At the HSE06 hybrid DFT level, beta-barium fluorozirconate shows a length of lattice vector a of 7.670 Å, a lattice parameter b of 11.38 Å, a c-axis length of 5.552 Å, a calculated density of 4.694 g/cm³, an average nearest-neighbour interatomic distance of 2.155 Å and a smallest interatomic separation of 2.029 Å. When it is measured, a = 7.681, b = 11.357, c = 5.511 Å (293 K, diffraction, on the paper's own axes).
According to r2SCAN meta-GGA, monoclinic ordered Cd0.5Zn0.5S (Cm, #8) has a length of lattice vector a of 13.17 Å, a lattice parameter b of 3.954 Å and a c-axis length of 6.944 Å.
According to HSE06 hybrid DFT, tetragonal FrLiTe (P4/nmm, #129) has a length of lattice vector a of 5.073 Å, a c-axis length of 8.519 Å, a calculated density of 5.416 g/cm³, an average nearest-neighbour interatomic distance of 3.221 Å and a mean separation ⟨d⟩ between lithium and its 4 closest neighbors of 2.912 Å.
At the r2SCAN meta-GGA level, the Mg_Zn defect in hexagonal LaZnIn (P63mc, #186) (1 in 8) shows a length of lattice vector a of 4.805 Å, a c-axis length of 7.853 Å, a mean dopant–neighbour distance over the 10 closest atoms of 3.269 Å and a change in average atomic volume of 1.440 %.
According to DFT (PBEsol), tetragonal MnPt12In3 (P4/mmm, #123) has a length of lattice vector a of 3.967 Å and a c-axis length of 15.82 Å.
At the r2SCAN meta-GGA level, the Na_Al defect in MAX-phase Ti2AlN (1 in 8) shows a length of lattice vector a of 2.993 Å, a c-axis length of 13.74 Å, a mean dopant–neighbour distance over the 12 closest atoms of 2.955 Å and a change in average atomic volume of 1.944 %.
According to r2SCAN meta-GGA, cubic Rb4MoS4 (P-43m, #215) has a length of lattice vector a of 6.679 Å.
At the r2SCAN meta-GGA level, the Mn_Al defect in B2 cobalt monoaluminide (Pm-3m, #221) (1 in 16) shows a length of lattice vector a of 2.829 Å, a mean dopant–neighbour distance over the 8 closest atoms of 2.464 Å and a change in average atomic volume of 0.612 %.
According to r2SCAN meta-GGA, the Li_Au defect (next to 12 Pd) in monoclinic Pd8Au3 (C2/m, #12) (1 in 9) has a length of lattice vector a of 8.880 Å, a lattice parameter b of 3.935 Å, a c-axis length of 10.08 Å, a mean dopant–neighbour distance over the 12 closest atoms of 2.750 Å and a change in average atomic volume of -0.904 %.
According to rVV10, the Al_Ge defect (next to 2 S and 4 Se) in monoclinic Sn2Ge2SSe7 (Pm, #6) (1 in 4) has a length of lattice vector a of 6.666 Å, a lattice parameter b of 3.826 Å, a c-axis length of 11.47 Å, a mean dopant–neighbour distance over the 6 closest atoms of 2.594 Å and a change in average atomic volume of -1.982 %.
At the r2SCAN meta-GGA level, tetragonal Ba2CoSi2O7 (P-421m, #113) shows a length of lattice vector a of 8.228 Å and a c-axis length of 5.413 Å. Experimentally, it has a = 8.171, c = 5.337 Å (293 K, diffraction).
According to DFT (PBEsol), a (100) film of Pd2Zn5 (about 13 Å thick) has a length of lattice vector a of 2.709 Å, a lattice parameter b of 8.707 Å, an average nearest-neighbour interatomic distance of 2.555 Å and a separation of the outermost nuclei along the surface normal of 12.24 Å.